First-principles data

- C2F6O3 in #2: r²SCAN+rVV10 shifted to the HSE06 gap direct absorption onset at α = 1 μm⁻¹ 7.44 eV, calculated onset energy in excess of the band gap Eg 0.04 eV, direct absorption onset at α = 10 μm⁻¹ 8.36 eV, direct optical absorption coefficient α at λ = 589 nm 0.00 per μm, limiting efficiency of a 0.5-micrometre-thick solar cell based on the direct absorption spectrum 0.0 %
- Si in C2/m: DFT (r2SCAN) modulus of elasticity in shear 59.2 GPa, Young's modulus E 145 GPa, negative ratio of transverse to axial strain 0.23, mass per unit volume 2.23 g cm⁻³, bulk modulus B 87.8 GPa, elastic anisotropy index Aᵁ 0.27; vs experiment: Si (Fd-3m): shear modulus = 66.5 GPa, Young's modulus = 165 GPa, Poisson's ratio = 0.27 (298 K), bulk modulus = 98.8 GPa (300 K); Si (diamond, Fd-3m): density = 2.329 g/cm³ (300 K)
- As2Ca2Cd in #36: r²SCAN+rVV10 4d-projected electron count per Cd site in the occupied bands 10, mean energy of the filled cadmium 4d states measured from the valence band edge -8.75 eV, 4s-projected electron count per As site in the occupied bands 1.8, mean energy of the filled arsenic 4s states measured from the valence band edge -10.19 eV, 4p-projected electron count per As site in the occupied bands 4.8, mean energy of the filled arsenic 4p states measured from the valence band edge -1.84 eV
- C9H6Cl2N2S in #14: r²SCAN+rVV10 average net Bader charge per C atom 0.21 e, average net Bader charge per H atom 0.17 e, average net Bader charge per N atom -1.33 e, average net Bader charge per S atom 0.22 e, average net Bader charge per Cl atom -0.24 e
- AgVZr2 in #123: DFT (r2SCAN) hyperbolic window width 0.00 eV, ⟨ε2^inter⟩ (800–2500 nm) 36
- B2CaO6Th in #148: DFT (r2SCAN) ΔE_hull 54 meV/atom, cohesive energy per atom 7.00 eV per atom, mass per unit volume 5.07 g cm⁻³, ΔEf with SOC -3.259 eV per atom
- Au2Mn3Pd3 in #65: DFT (r2SCAN) nearest-neighbour Mn–Pd distance 2.69 Å, nearest-neighbour Mn–Au distance 2.77 Å
- Fe4HfMg in #216: DFT (r2SCAN) 5d-projected electron count per Hf site in the occupied bands 3.4, DOS-weighted average of E − EF over occupied Hf 5d states -2.18 eV, 3d-projected electron count per Fe site in the occupied bands 6.8, DOS-weighted average of E − EF over occupied Fe 3d states -2.29 eV
- CuFe(PO4)2 in R3: r²SCAN+U saturation magnetisation μ_0M_s 0.083 T
- BaMgPt2Sc in #119: DFT (r2SCAN) ε2 at 3 eV excluding the intraband (Drude) term 9.1, ε2 at 5 eV excluding the intraband (Drude) term 6.5
- Se4Sn2Sr in #63: r²SCAN+rVV10 reflectance at 450 nm 38 %, reflectance at 550 nm 32 %, reflectance at 633 nm 32 %, reflectance at 650 nm 31 %
- Co9LaY2 in #166: DFT (r2SCAN) 3d-projected electron count per Co site in the occupied bands 7.8, DOS-weighted average of E − EF over occupied Co 3d states -2.49 eV